Q: What does r2SCAN give for Zr3Pt3Sb4 in I-43d (remark: without LO-TO splitting)?
A: The top zone-centre optical mode is 212 cm^-1.

Q: What does r2SCAN give for sodium iodate in R3c, no. 161 (remark: without LO-TO splitting)?
A: The top zone-centre optical mode is 791 cm^-1.

Task: estimate the r2SCAN result for rubidium beryllium phosphate in Pna21, no. 33 (remark: without LO-TO splitting).
Answer: top zone-centre optical mode 1204 cm^-1

Task: estimate the r2SCAN+U result for NbVO5 in Pnma, no. 62 (remark: without LO-TO splitting).
Answer: top zone-centre optical mode 1005 cm^-1

Task: estimate the r2SCAN+D4 result for Bi2As2O5S in P-1, no. 2 (remark: without LO-TO splitting).
Answer: top zone-centre optical mode 728 cm^-1

Q: What does r2SCAN give for MgAl2SiP4 in Cm, no. 8 (remark: without LO-TO splitting)?
A: The top zone-centre optical mode is 487 cm^-1.

Task: estimate the r2SCANh result for MgCN2 in R-3m (remark: without LO-TO splitting).
Answer: top zone-centre optical mode 2159 cm^-1

Task: estimate the r2SCANh result for CaHgO2 in R-3m, no. 166 (remark: without LO-TO splitting).
Answer: top zone-centre optical mode 681 cm^-1

Q: What does r2SCAN give for yttrium dititanate in P-1, no. 2 (remark: without LO-TO splitting)?
A: The top zone-centre optical mode is 819 cm^-1.

Q: What does r2SCAN give for 27R-silicon carbide in R3m, no. 160 (remark: without LO-TO splitting)?
A: The top zone-centre optical mode is 963 cm^-1.
Experimentally, SiC (3-layer polytype, F-43m) has a highest zone-centre phonon of 795 cm⁻¹ (Raman).

Q: What does r2SCANh give for Bi3NbO7 in P-1, no. 2 (remark: without LO-TO splitting)?
A: The top zone-centre optical mode is 821 cm^-1.

Q: What does HSE06 give for Ba4Mg2B3C9O15N9 in P1, no. 1 (remark: without LO-TO splitting)?
A: The top zone-centre optical mode is 1604 cm^-1.